RPA@PBEsol predicts that ZnCuCoTi [F-43m] (remark: doubtful: it includes the strain energy of another functional's geometry) has a ΔHf of -0.18 eV/atom.
PET-OMat-S (machine-learned potential) predicts that ScPtCuTl [F-43m] has a ΔHf of -0.41 eV/atom.
r2SCAN gives PuGe3 [P4/mmm] a ΔHf of -0.42 eV/atom.
r2SCAN gives Al3Hf5 [I4/mcm] a ΔHf of -0.33 eV/atom.
HSE06 predicts that GaMnPdHf [F-43m] has a ΔHf of -0.15 eV/atom.
PBEsol predicts that Mg2HgZnTe4 [R3m] has a ΔHf of -0.53 eV/atom.
HSE06 predicts that GeSn5C2 [Pm] (remark: doubtful: it includes the strain energy of another functional's geometry) has a ΔHf of 0.64 eV/atom.
r2SCAN predicts that rubidium tellurate [I4/mmm] has a ΔHf of -1.55 eV/atom.
As measured, Mn3B4 (Immm) has a formation enthalpy of -236.4 kJ/mol (orthorhombic, 298 K). PBEsol predicts that Mn3B4 [Immm] has a ΔHf of -0.46 eV/atom.
r2SCAN predicts that barium hexafluorotitanate [R-3m] has a ΔHf of -3.99 eV/atom.
Measurements on AlNi2Mn (alloy, Pm-3m) find a formation enthalpy of -128 kJ/mol (high-temperature direct reaction calorimetry). r2SCAN predicts that AlNi2Mn [P4/mmm] has a ΔHf of -0.49 eV/atom.
PBEsol predicts that AlRh2Ti [P4/mmm] has a ΔHf of -0.92 eV/atom.
SevenNet-l3i5 (machine-learned potential) predicts that Al3Ag7 [C2/m] has a ΔHf of -0.08 eV/atom.
r2SCAN-L predicts that AuPd3Cr [C2/c] (magnetic ordering: ferromagnetic) (remark: doubtful: it includes the strain energy of another functional's geometry) has a ΔHf of -0.04 eV/atom.
PET-OMat-S (machine-learned potential) predicts that AlAg6Co [P4/mmm] (remark: not the ground state) has a ΔHf of 0.14 eV/atom.
r2SCAN predicts that Al3Rh2Ni [P-3m1] has a ΔHf of -0.96 eV/atom.